DFT results

When Ga4PAs2Sb (R3m) is calculated with PBEsol, the volume is 23.5 Å³/atom. When Mo4Se5S3 (Cm) is calculated with HSE06@PBE, the theoretical smallest direct gap is 1.865 eV. We ran PET-OMAD-S (machine-learned potential) on Al2As6Ga3In (P3m1) (+1% biaxial strain in the (11-20) plane) and found that its energy relative to the unstrained cell is 1.836 meV/atom and its mean in-plane stress, positive in tension is 1.241 GPa. When a sheet of InBr is calculated with HSE06@PBE, the theoretical smallest direct gap is 3.101 eV. We ran PBE on MnO2Zn (Pmc2_1) and found that its energy of formation is -1.37 eV/atom. We ran PBE0@PBE on GeO6Si2 (C222) (-2.4% biaxial strain in the (001) plane, other dimensions held) and found that its theoretical band gap is 7.51 eV. We ran PBEsol on In5P3As2 (Cm) and found that its volume is 26.5 Å³/atom. We ran LDA on TiVSn2S8 (C2/m) and found that its theoretical band gap is 0.00 eV. We ran PBEsol+D3 on BiK4O5Sb (Amm2) and found that its volume is 21.1 Å³/atom. When a 2D sheet of BiITe is calculated with HSE03, the theoretical band gap is 1.97 eV. We ran SevenNet-0 (machine-learned potential) on ordered Sc0.875Al0.125N (C2/m) (+1.2% uniaxial strain along [100]) and found that its volume is 11.1 Å³/atom. When AgCrS2 (R3m) (spins ferromagnetic) is calculated with PBEsol, the net moment is 0.75 μB/atom. We ran PET-OMat-S+D3(BJ) (machine-learned potential) on B4N3Sb (P-6m2) (remark: doubtful: it relaxed to a cell whose proportions differ from the given one's by over 8%) and found that its volume is 13.6 Å³/atom. We ran PBE on CuCdZn2O4 (P3m1) and found that its net moment is 0.07 μB/atom. We ran PBEsol on ordered Ga0.5In1.5O3 (Pm) (+1% uniaxial strain along [100]) and found that its lattice constant a is 5.972 Å, its lattice constant b is 3.383 Å, its lattice constant c is 6.506 Å, its density is 6.770 g/cm³, its mean distance to the nearest neighbour is 2.034 Å and its shortest distance from O to its first shell of neighbours is 1.859 Å. When Ga4HfV (Pmmm) is calculated with LDA (remark: doubtful: it includes the strain energy of another functional's geometry), the energy of formation is -0.15 eV/atom. We ran PBE on ordered Ge0.5Si0.5O2 (I-4) and found that its lattice constant a is 5.048 Å, its lattice constant c is 7.506 Å, its density is 2.861 g/cm³ and its mean distance to the nearest neighbour is 1.657 Å. We ran PET-OMat-S (machine-learned potential) on rutile SnO2 (P42/mnm) and found that its volume is 12.6 Å³/atom. As measured, it has a volume of 11.91 Å³/atom (diffraction). We ran HSE06 on a sheet of SbOBr and found that its electron affinity is 4.68 eV. We ran PBEsol on ordered Mg0.4Zn0.6O (Cm) (+1.5% shear strain between [010] and [001]) and found that its mean distance to the nearest neighbour is 1.970 Å, its shortest distance from O to its first shell of neighbours is 1.962 Å and its longest distance from O to its first shell of neighbours is 1.989 Å. We ran r²SCAN on L10 CoNi (at 10 GPa) and found that its volume is 10.2 Å³/atom. When CrInNi2O5 (Cmcm) is calculated with PBE+U, the volume is 12.4 Å³/atom. We ran PBEsol on vacancy-ordered double perovskite Cl6Cs2Sn (remark: without LO-TO splitting) and found that its top optical phonon is 292 cm-1. When it is measured, the highest zone-centre phonon is 308 cm⁻¹ (vacancy-ordered double perovskite, powder, Raman spectroscopy). We ran PBE+U on GdNi9Si2 (I4_1/amd) and found that its net moment is 0.58 μB/atom.